{"formula": "rhombohedral In7PAs6", "sg": "R3m", "case": "at 8 GPa", "xc": "r²SCAN", "atomic volume [Å³/atom]": 25.3}
{"formula": "cubic AlVO4 (aluminum vanadium oxide)", "sg": "F-43m", "xc": "r²SCAN", "E_f [eV/atom]": -2.82}
{"formula": "monoclinic TaWMo2C4 (tantalum tungsten molybdenum carbide)", "sg": "P2/m", "xc": "GGA-PBEsol", "lowest q = 0 optical phonon frequency ν_opt (minus sign if imaginary) [cm⁻¹]": -110.1}
{"formula": "orthorhombic Ti-Al-Ag compound Ti2Al5Ag", "sg": "Amm2", "xc": "EAM (force field)", "bulk modulus K [GPa]": 76}
{"formula": "orthorhombic Ni-Al compound NiAl3", "sg": "Pmmm", "xc": "LDA", "lowest q = 0 optical phonon frequency ν_opt (minus sign if imaginary) [cm⁻¹]": 133.3}
{"formula": "monoclinic MgAgInSi (magnesium silver indium silicide)", "sg": "Cm", "xc": "LDA", "E_f [eV/atom]": 0.06}
{"formula": "BaSrYAsO6", "sg": "F-43m", "xc": "MACE-MPA-0 (machine-learned potential)", "lowest q = 0 optical phonon frequency ν_opt (minus sign if imaginary) [cm⁻¹]": -43.94}
{"formula": "monoclinic TlHg2LiSeS3", "sg": "Cm", "xc": "GGA-PBEsol", "conduction-band effective mass [m_e]": 0.06}
{"formula": "TiNbN", "sg": "P4/nmm", "xc": "HSE06", "bulk modulus K [GPa]": 241}
{"formula": "orthorhombic NbPdSi (niobium palladium silicide)", "sg": "Pnma", "expt.": "a = 6.43, b = 3.767, c = 7.444 Å (Guinier powder X-ray diffraction, on the paper's own axes)", "xc": "GGA-PBEsol", "density [g/cm³]": 8.498, "mean NN distance [Å]": 2.496, "lattice constant a [Å]": 6.404, "b [Å]": 3.744, "lattice constant c [Å]": 7.414, "avg. NN distance at the Nb site (15 neighbors) [Å]": 2.956}
{"formula": "orthorhombic CuLaBaS2Se", "sg": "Cmcm", "xc": "HSE06", "E_f [eV/atom]": -1.91}
{"formula": "cubic ordered Mo0.25W0.75O2", "sg": "Pm-3m", "xc": "GGA-PBEsol", "bulk modulus K [GPa]": 307}
{"formula": "TaNbAs2", "sg": "Imm2", "xc": "r²SCAN", "bulk modulus K [GPa]": 180}
{"formula": "Sc6WO12", "sg": "R-3", "xc": "SevenNet-0 (machine-learned potential)", "remark": "without LO-TO splitting", "highest Γ-point phonon frequency [cm⁻¹]": 780}
{"formula": "CsMgAgSe2", "sg": "Cmme", "case": "on the lattice of CsMgAgS2", "xc": "HSE06", "computed direct band gap [eV]": 3.053}
{"formula": "monoclinic Mg2Ge2PSb3", "sg": "C2", "xc": "HSE06", "computed VBM–CBM gap [eV]": 1.20}
{"formula": "tetragonal Ca-Ti-Pt-Al compound CaTiPt2Al", "sg": "I-4m2", "xc": "MACE-MPA-0 (machine-learned potential)", "arithmetic mean of the Voigt and Reuss shear moduli [GPa]": 28.99, "Young's modulus (Voigt–Reuss–Hill average) [GPa]": 79.18, "elastic stiffness constant C11 [GPa]": 119.6, "elastic stiffness constant C12 [GPa]": 78.66, "elastic stiffness constant C13 [GPa]": 86.13, "elastic stiffness constant C33 [GPa]": 155.6}
{"formula": "LiCu2VSe4", "sg": "P-42m", "xc": "GGA-PBEsol", "E_f [eV/atom]": -0.62}
{"formula": "KRhO2", "sg": "P-3m1", "xc": "HSE06", "computed direct band gap [eV]": 3.602}
{"formula": "SrMg2SbBi", "sg": "P3m1", "xc": "DD-RSH-CAM", "computed direct band gap [eV]": 1.587}
{"formula": "tetragonal Cu2GaAlO4 (copper gallium aluminum oxide)", "sg": "I-4", "xc": "r²SCAN", "E_f [eV/atom]": -1.70}
{"formula": "orthorhombic Sr-Ca-Au-Zn compound SrCaAu2Zn", "sg": "Imm2", "xc": "PET-MAD-S 1.6 (machine-learned potential)", "remark": "without LO-TO splitting", "highest Γ-point phonon frequency [cm⁻¹]": 162}
{"formula": "tetragonal Mg-La-Zn compound Mg4LaZn3", "sg": "P4/mmm", "xc": "GGA-PBEsol", "remark": "doubtful: the cell is unstable against strain in DFT", "elastic stiffness constant C11 [GPa]": 41.93, "elastic stiffness constant C12 [GPa]": 64.08, "elastic stiffness constant C13 [GPa]": 41.39, "elastic stiffness constant C33 [GPa]": 64.91, "elastic stiffness constant C44 [GPa]": 19.06}
{"formula": "orthorhombic V3MoSi2 (vanadium molybdenum silicide)", "sg": "Fmm2", "xc": "vdW-DF3-opt2", "density of electronic states g(E) within roughly 0.2 eV on either side of the Fermi level [states/eV per atom]": 1.072}
{"formula": "rhombohedral PtCdF6 (platinum cadmium fluoride)", "sg": "R-3", "xc": "r²SCAN", "lowest q = 0 optical phonon frequency ν_opt (minus sign if imaginary) [cm⁻¹]": 118.7, "average electronic part of the relative permittivity": 2.831, "direction-averaged n(0)": 1.683, "double refraction (ne − no)": 0.043}
{"formula": "tetragonal In2SrF4 (indium strontium fluoride)", "sg": "I4/mmm", "xc": "HSE06", "computed VBM–CBM gap [eV]": 2.20}
{"formula": "rhombohedral Rh", "sg": "R-3m", "expt.": "Rh (Fm-3m): volume 13.75 Å³/atom (diffraction)", "xc": "r²SCAN", "atomic volume [Å³/atom]": 13.8}
{"formula": "MgGa2Ge", "sg": "P4/mmm", "xc": "HSE06", "bulk modulus K [GPa]": 58}
{"formula": "monoclinic InScAlN3 (indium scandium aluminum nitride)", "sg": "C2/m", "xc": "r²SCAN", "remark": "doubtful", "hole effective mass (harmonic mean over directions) [m_e]": 0.732}
{"formula": "Al6N5P", "sg": "P31m", "case": "+1.2% biaxial strain in the (0001) plane", "xc": "HSE06", "computed VBM–CBM gap [eV]": 4.27}
{"formula": "tetragonal Ta-Mo compound TaMo8", "sg": "I4/mmm", "case": "[001]–[100] shear strain: +0.75%", "xc": "GGA-PBEsol", "lowest q = 0 optical phonon frequency ν_opt (minus sign if imaginary) [cm⁻¹]": 127.3}
{"formula": "NaTaF6", "sg": "P42/mcm", "xc": "G0W0+BSE", "binding energy of the lowest zero-momentum exciton [eV]": 3.942, "lowest bright exciton energy [eV]": 7.868, "n at 589 nm including e–h interaction": 1.438}